Computed values

| Compound | Symmetry | Case | experimental value | Theory | Remark | Result |
|---|---|---|---|---|---|---|
| BInN4Sc2 | Cmmm | - | - | PET-OMat-S (machine-learned potential) | - | lowest optical-branch frequency at the BZ center (negative for an imaginary mode) -620.0 1/cm |
| Co-Au-Ag-Cd compound CoAu3AgCd3 | P4mm | - | - | PBE | - | near-Fermi-level density of states (DOS, window half-width ≈ 0.2 eV) 0.557 states/eV per atom; spin polarisation in the vicinity of the Fermi level -47.57 %; max. atomic spin moment ms 1.506 μB |
| ordered Hf0.25Zr0.75O2 | I-42m | biaxial ε∥ = -1.6%, (110) plane | - | PBE | - | effective mass of electrons 0.82 m_0 |
| ThFe2 | Fd-3m | - | - | r²SCAN | - | near-Fermi-level density of states (DOS, window half-width ≈ 0.2 eV) 1.164 states/eV per atom; spin polarisation in the vicinity of the Fermi level -28.41 %; max. atomic spin moment ms 2.539 μB |
| BiGa3GeTe7 | P3m1 | - | - | LDA | - | calculated E_gap 0.0 eV |
| Ti3Co2Ni2Si5 (titanium cobalt nickel silicide) | Pmm2 | biaxial ε∥ = +2%, (001) plane | - | PBE | - | lattice parameter a 3.908 Å; b-axis lattice constant 3.976 Å; cell parameter along the c axis 11.17 Å; ρ_calc 4.968 g/cm³; avg. NN distance rNN 2.383 Å; minimum distance from Ti to its nearest neighbors 2.370 Å |
| C3Si2Ti | Cmc21 | - | - | PBEsol | - | effective mass of electrons 0.53 m_0 |
| TiSiO4 (titanium orthosilicate) | P-3m1 | - | - | BLYP | - | hole effective mass (harmonic mean over directions) 1.125 m_0 |
| CdGeO4Zn | Imma | biaxial ε∥ = +1.5%, (010) plane | - | PBEsol | - | first-shell O bond distance (max.) 2.235 Å; strain component in the direction normal to (010) -1.577 % |
| FeSeO4 | Cmcm | - | - | PET-OMat-S (machine-learned potential) | not the ground state; doubtful: it relaxed to a cell whose proportions differ from the given one's by over 8% | volume 12 Å³ per atom |
| GeO6PbTi2 | P4/mmm | - | - | PBEsol | without LO-TO splitting | highest optical phonon frequency at Γ 765 1/cm |
| Au-Pd-Ag compound Au2PdAg | F-43m | - | - | PBEsol | - | formation energy per atom -0.1 eV atom⁻¹ |
| pyrochlore Dy2O7V2 | - | - | - | PBE+U | - | volume 12 Å³ per atom |
| epsilon-iron monosilicide | P213 | biaxial ε∥ = +1%, (111) plane | unstrained FeSi (B20, P213): band gap 0.06 eV (approximate value) | r2SCAN+rVV10 | - | calculated E_gap 0.3 eV |
| Zr2PtNiGe2 (zirconium platinum nickel germanide) | P-4m2 | - | - | PBEsol | - | calculated min. direct gap 0.726 eV |
| ordered Si0.5Ge0.25Sn0.25 | P-6m2 | biaxial ε∥ = +2.4%, (0001) plane | - | PBEsol | - | volume 25 Å³ per atom |
| Zr-Ni compound Zr2Ni | I4/mcm | - | volume 18.47 Å³/atom (diffraction) | SCAN | - | volume 18 Å³ per atom |
| corundum V2O3 | R-3c | +2.4% uniaxial strain along [0001] | - | PBE | doubtful | near-Fermi-level density of states (DOS, window half-width ≈ 0.2 eV) 0.261 states/eV per atom; spin polarisation in the vicinity of the Fermi level 6.02 % |
| Cr3Si-type GeV3 | - | biaxial ε∥ = -1.5%, (001) plane | - | r²SCAN | - | near-Fermi-level density of states (DOS, window half-width ≈ 0.2 eV) 1.268 states/eV per atom; strain energy Es 4.850 meV atom⁻¹; average in-plane normal stress (+ tensile, − compressive) -4.786 GPa |
| Ba3B2N4 (barium nitridoborate) | P212121 | biaxial ε∥ = +0.8%, (001) plane | Ba3B2N4 (P212121): a = 4.247, b = 11.056, c = 14.757 Å (diffraction, on the paper's own axes) | PBEsol | - | lattice parameter a 4.241 Å; b-axis lattice constant 11.06 Å; cell parameter along the c axis 14.48 Å; ρ_calc 4.790 g/cm³; avg. NN distance rNN 1.809 Å; minimum distance from B to its nearest neighbors 1.342 Å |
| Ag-Cu-Sn compound Ag2CuSn | P-6m2 | at a pressure of 4 GPa | - | PET-OMAD-S (machine-learned potential) | - | volume 17 Å³ per atom |
| RbNbWO6 (rubidium niobium tungsten oxide) | Imma | same cell size and shape as CsNbWO6 | - | HSE06@PBE | - | calculated min. direct gap 4.656 eV |
| Al3Ga3N4Sb2 | P3m1 | at a pressure of 2 GPa | - | rev-vdW-DF2 | - | volumetric change -3.028 % |
| Mg2Ni8P (magnesium nickel phosphide) | P4/mmm | - | - | PBE | - | max. atomic spin moment ms 0.410 μB |